DFT results

Calculations on CsBeVO4 [P-3m1] with r2SCAN+rVV10 yield an average volume per atom of 15.0 Å³/atom.

With r2SCAN+rVV10, we obtain for ZrSe3 [P21/m] a crystallographic density D_x of 5.66 g/cm³, a signed distance to the hull of all other phases (positive above) of -62 meV atom⁻¹ and a cohesive energy E_c of 4.76 eV/atom.

With r2SCAN+U, we obtain for Na₂AgFe₃O₆ [R-3m] an average volume per atom of 11.2 Å³/atom.

With r2SCAN+rVV10, we obtain for NpPd₂Te [Fm-3m] a magnetic moment of 0.00 μ_B/atom.

With r2SCAN+U, we obtain for Fe7O12 [P-1] an average volume per atom of 10.5 Å³/atom.

With DFT (PBE), we obtain for Ba2Eu2Sb2O [I4/mmm] a highest magnetic moment on any atom of 6.60 μ_B, a magnetization of 0.72 T, an unsigned degree of spin polarisation at E_F of 76 % and an energy of the lowest non-ferromagnetic order relative to the ferromagnetic state of 0.0 meV per magnetic atom.

With DFT (PBE), we obtain for Ba₃V₂S₈ [R-3m] a formation energy per atom of -1.21 eV/atom.

Calculations on YNiSi₃ [Cmmm] with r2SCAN meta-GGA yield a calculated band gap of 0.00 eV. In the lab, it shows a band gap of 0 eV (a metal, no gap).

Calculations on S₂O₂Cl₅ [R3] with r2SCAN+D4 yield a formation energy per atom of -0.53 eV/atom.

Calculations on ordered Zr₀.₅Ti₀.₅Se [P2₁/m] with r2SCAN meta-GGA yield a highest magnetic moment on any atom of 0.73 μ_B, a magnetization of 0.00 T, an unsigned degree of spin polarisation at E_F of 0.0 % and an energy of the lowest non-ferromagnetic order relative to the ferromagnetic state of -2 meV per magnetic atom.

With DFT (PBE), we obtain for CrRu₂Ir₅ [Cmmm] a highest magnetic moment on any atom of 1.27 μ_B, a magnetization of 0.00 T, an unsigned degree of spin polarisation at E_F of 0.0 % and an energy of the lowest non-ferromagnetic order relative to the ferromagnetic state of -12 meV per magnetic atom.

Calculations on Rb2Pb2O3 [I213] with r2SCAN+rVV10 yield a formation energy per atom of -1.43 eV/atom.

With DFT (PBE), we obtain for NiP [P21/c] an average volume per atom of 13.3 Å³/atom. In experiments on NiP (Pbca), the volume is 12.72 Å³/atom (diffraction).

With r2SCAN meta-GGA, we obtain for LaFe₂P₄ [I4/mmm] an average volume per atom of 16.4 Å³/atom.

Calculations on BaMg2F6 [P63/mcm] with r2SCAN meta-GGA yield a bulk modulus B of 66 GPa.

Calculations on magnesium metaphosphate (MgP₂O₆) [C2/c] with r2SCAN+rVV10 yield a magnetic moment of 0.00 μ_B/atom.

With r2SCAN meta-GGA, we obtain for Li₂Zn(CO₃)₂ [P-1] a magnetic moment of 0.00 μ_B/atom.

Calculations on Rb2AgAuI6 [P21] with HSE06 hybrid DFT yield a calculated E_g (direct) of 0.96 eV.

Calculations on K₂Tl₈Se₅ [C2] with r2SCAN+rVV10 yield an average volume per atom of 31.1 Å³/atom.

With r2SCAN+U+rVV10, we obtain for Mn₂CrBrCl₅ [P1] a calculated band gap of 1.50 eV.

With r2SCAN meta-GGA, we obtain for AgInSn₂S₆ [C2/m] a calculated band gap of 1.11 eV.

Calculations on elpasolite Cs₂KEuF₆ with DFT (PBE) yield a highest magnetic moment on any atom of 5.86 μ_B, a magnetization of 0.31 T, an unsigned degree of spin polarisation at E_F of 100 % and an energy of the lowest non-ferromagnetic order relative to the ferromagnetic state of 15 meV per magnetic atom.

Calculations on Pt₂Tl [Fd-3m] with r2SCAN meta-GGA yield an average volume per atom of 18.9 Å³/atom.

Calculations on LiLu₂Sb₃ [P6₃/mmc] with r2SCAN+rVV10 yield a formation energy per atom of -0.89 eV/atom.

With r2SCAN+U, we obtain for CrB₃O₆ [P6₃/mmc] a crystallographic density D_x of 2.45 g/cm³ and a signed distance to the hull of all other phases (positive above) of 79 meV atom⁻¹.

Calculations on Y₃Bi₅Se₁₂ [Cm] with LAK yield a calculated minimum direct gap minus fundamental gap with the LAK functional of 0.24 eV.

Calculations on Ta₂Ru [P4₂/mnm] with DFT (PBEsol) yield a crystallographic density D_x of 15.78 g/cm³ and a total DOS at the Fermi energy of 0.70 per eV per atom.

With r2SCAN meta-GGA, we obtain for Hf₅Al₃ [P6₃/mcm] (remark: the magnetic order is undecided) a magnetic moment of 0.06 μ_B/atom.

With r2SCAN+D4, we obtain for rhodium oxyhydroxide (RhO(OH)) [Pna2₁] a formation energy per atom of -1.03 eV/atom.

With r2SCAN meta-GGA, we obtain for LiAsF6 [R-3] an average volume per atom of 11.5 Å³/atom.

Calculations on LaPd₃Be [Pm-3m] with DFT (PBE) yield an average volume per atom of 17.9 Å³/atom.

Calculations on Li3Ni4MnO8 [C2/m] (double counting: following, kelvin: 600) with PBEsol+DMFT at 600 K yield a DMFT magnetic-ion character of the band-edge states (lesser of the two edge values, 0 if there is no gap or a broad band defines it) of 0.0 %.